Computed values

Crystal; Space group; Method; Average volume per atom [Å3/atom]; measured
orthorhombic TiTaSi4; Pmma; PET-OMat-S (machine-learned potential); 15; -
Ta2Nb3CN4; I4/mmm; DFT-PBEsol; 11; -
orthorhombic Ni3Pd; Pmmn; DFT-PBE; 12; -
cubic BaTaO3; Pm-3m; DFT-PBEsol; 14; -
orthorhombic In2Al3As3P2; Imm2; MACE-MPA-0 (machine-learned potential); 24; -
monoclinic ZrGeSi4N8; Pm; DFT-PBEsol; 12; -
orthorhombic CaCuPt4; Cmmm; revPBE; 18; -
cubic Sn3Ge4C; P-43m; DFT (LDA); 23; -
orthorhombic SmPtSi3; Fmm2; CHGNet 0.3.0 (machine-learned potential); 18; -
NbSe2; P63/mmc; PBE+D3(BJ); 21; volume = 21.44 Å³/atom (diffraction)
orthorhombic PdPtSn8; C222; DFT-r2SCAN; 24; -
orthorhombic TiTaGe2Si2; F222; MACE-MPA-0 (machine-learned potential); 15; -